Computed values

Task: estimate the r²SCANh result for SnPbSi$_{6}$ (space group P-42m, #111).
Answer: computed E$_{g}$^dir 0.325 eV

Task: estimate the rev-vdW-DF2 result for SrSiS$_{2}$F$_{2}$ (space group Pmn2$_{1}$, #31).
Answer: computed E$_{g}$^dir 2.662 eV

Q: What does AM05 give for HfSe$_{2}$ (space group P2$_{1}$/c, #14) (under biaxial strain of +2% in the (100) plane)?
A: The computed E$_{g}$^dir is 0.769 eV.
Measurements on unstrained HfSe2 (1T, P-3m1) find a smallest direct gap of 2.02 eV (reflectivity).

Task: estimate the rev-vdW-DF2 result for a sheet of PbO.
Answer: computed E$_{g}$^dir 2.781 eV

Task: estimate the GLLB-SC result for PbCd$_{2}$F$_{6}$ (space group I4/mmm, #139).
Answer: computed E$_{g}$^dir 5.496 eV

Task: estimate the PBEsol0 result for La2TaPO8 (space group Cm).
Answer: computed E$_{g}$^dir 5.530 eV

Q: What does HSE06@PBE give for tetragonal Ag$_{2}$HgI$_{4}$ (+2.4% (001) biaxial strain, out-of-plane dimension fixed)?
A: The computed E$_{g}$^dir is 2.183 eV.
In experiments on Ag2HgI4 (I-4), the band gap is 2.45 eV (nanostructure, diffuse reflectance).

Task: estimate the GFN1-xTB (tight binding) result for 2H-Si$_{0.5}$Ge$_{0.5}$ (initial structure: wurtzite).
Answer: computed E$_{g}$^dir 1.049 eV